Simulation summary

| Crystal | Space group | Case | Functional | Remark | Result | measured |
|---|---|---|---|---|---|---|
| La2CoTiO6 | Fm-3m | - | PBE | not the ground state | V/N 12.2 Å^3/atom | - |
| Zn2Al3InSe8 | C2, monoclinic | - | HSE06@PBE | - | calculated E_gap 2.68 eV | - |
| La4N2Te3 | Pnnm, orthorhombic | - | PBE | - | electron effective mass m* 0.67 m_e | - |
| rutile SnO2 | P4_2/mnm, tetragonal | +2% [100] uniaxial strain | PBE+D3 | - | electron effective mass m* 0.17 m_e | unstrained SnO2 (P42/mnm): electron mass 0.3 m_e (density-of-states) |
| LaRuSi | P4/nmm | -4.5% biaxial strain in the (001) plane, other dimensions held | PBEsol | - | avg. NN distance r_NN 2.594 Å; shortest Ru–X distance (X in the first shell) 2.370 Å; maximum first-shell bond length around ruthenium 2.370 Å | - |
| ordered Si0.5Ge0.5 | P-3m1, trigonal | +1.6% biaxial strain parallel to (11-20) | PET-OMat-S (machine-learned potential) | without LO-TO splitting | top zone-centre optical mode 462 cm-1 | Si0.5Ge0.5 (diamond-type random alloy, Fd-3m): highest zone-centre phonon 490 cm⁻¹ (film, 300 K, Raman scattering) |
| ZrCu2Cd | Fm-3m, cubic | - | LDA | - | density of states within about 0.2 eV of the Fermi energy 0.355 states/eV per atom; mean Fermi velocity ⟨v_F⟩ 5.424 10⁵ m/s | - |
| CuIn2Sn2 | C2/c | +0.5% biaxial strain in the (100) plane | PBEsol | - | length of lattice vector a 6.382 Å; unit-cell parameter b 11.55 Å; unit-cell parameter c 6.251 Å; mass per unit volume 7.652 g/cm^3; avg. NN distance r_NN 2.720 Å; shortest Sn–X distance (X in the first shell) 2.701 Å | - |